First-principles data

When lanthanum scandium oxide (LaScO3) in #148 is calculated with rVV10, the calculated lowest direct bandgap is 4.121 eV. Experimentally, LaScO3 (Pnma) has a band gap of 6.0 eV (onset of optical conductivity).
When Mg2CdZnO4 in P-4m2 is calculated with DSH, the calculated E_gap is 4.31 eV.